Simulation summary

inverse perovskite Sr3PbO by PET-OMAD-S (machine-learned potential) → volume 26.8 Å^3/atom [observed: volume = 27.32 Å³/atom (diffraction)]
InP, (001)-plane biaxial strain: -1.5% by Vashishta (force field) → volume 24.9 Å^3/atom [observed: unstrained InP (F-43m): volume = 25.27 Å³/atom (diffraction)]
orthorhombic TaMo3 (Cmmm) by PBE → volume 16.3 Å^3/atom
SrGaSiH (P3m1), -1% biaxial strain in the (0001) plane by PBE → volume 18.9 Å^3/atom [observed: unstrained SrGaSiH (P3m1): volume = 19.00 Å³/atom (diffraction)]
zinc-blende GaP (F-43m) by LDA → volume 20.1 Å^3/atom [observed: volume = 20.24 Å³/atom (diffraction)]
hexagonal Au2BiSn (P-6m2) by PBE → volume 25.5 Å^3/atom
zinc-blende ZnS (F-43m) by Stillinger-Weber (force field) → volume 19.7 Å^3/atom [observed: volume = 19.84 Å³/atom (diffraction)]
fluorite-type LaH2 (Fm-3m) by PBE → volume 15.1 Å^3/atom [observed: volume = 15.17 Å³/atom (diffraction)]